Crystal, Space group, System, experiment, Method, Remark, Volume [Å³/atom]
rubidium gold oxide RbAuO2, No. 12, -, RbAuO2 (Cmcm): volume = 20.89 Å³/atom (diffraction), DFT-PBEsol, -, 18.3
ordered Mg0.25Zn0.75O, No. 6, -, -, DFT (r2SCAN), -, 11.8
D019 trititanium aluminide, -, -, "volume = 16.72 Å³/atom (300 K, diffraction)", DFT (r2SCAN), -, 16.6
Cd3ZnS3Te, P3m1, -1.5% biaxial strain in the (0001) plane, -, Stillinger-Weber (force field), -, 24.9
Ti3Pd, Pm-3n, -, -, EAM (force field), -, 17.6
cesium indium bromide CsInBr2, No. 166, under biaxial strain of +2.25% in the (0001) plane, -, DFT-PBEsol, -, 40.5
ordered Sn0.1Si0.9, No. 82, -, -, GFN1-xTB (tight binding), -, 22.7
Zr4SiGe3Te2Se2, Fmm2, -, -, DFT-PBEsol, -, 19.9
barium germanide Ba2Ge, No. 225, -, Ba2Ge (Pnma): volume = 38.42 Å³/atom (diffraction), DFT-PBEsol, -, 40.4
CaH2S2, No. 164, -, -, rev-vdW-DF2, -, 19.1
V-Fe-Pt compound VFePt2, No. 123, -, -, DFT-PBEsol, doubtful, 13.5
Y-Pd-Ga compound YPd2Ga, No. 225, -, -, DFT-PBEsol, -, 17.4
Y2ScInO, P4/mmm, -, -, SevenNet-l3i5 (machine-learned potential), -, 20.8
In3Ga5As8, P3m1, -, -, DFT (r2SCAN), -, 24.9
gallium aluminum nitride GaAl2N3, No. 44, "ε_[001] = +1.5%, uniaxial", -, DFT (r2SCAN), -, 10.8
Pd-Rh compound PdRh2, No. 164, -, -, DFT (LDA), -, 13.6
ordered PbS0.25Se0.25Te0.5, No. 160, -, -, HSE03, -, 31.2
ordered Mg0.4Cd0.6S, No. 160, -, -, DFT-PBEsol, -, 23.8
hexagonal-diamond germanium, -, under biaxial strain of +1.6% in the (0001) plane, "unstrained Ge (Fd-3m): volume = 22.64 Å³/atom (298 K, diffraction)", DFT-PBEsol, -, 23.4
KTlS, P21/m, -, -, hybrid DFT (HSE06), -, 32.5
Al5P2As2Bi, No. 160, under biaxial strain of -0.5% in the (0001) plane, -, DFT-PBEsol, -, 23.2
NbW4MoC6, P-6m2, -, -, revTPSS, -, 10.5
Mg-Ni-Ga compound Mg2NiGa3, No. 25, -, -, PET-OMat-S (machine-learned potential), -, 17.1
iron palladium carbide Fe3PdC, No. 221, -, -, rSCAN, -, 11.5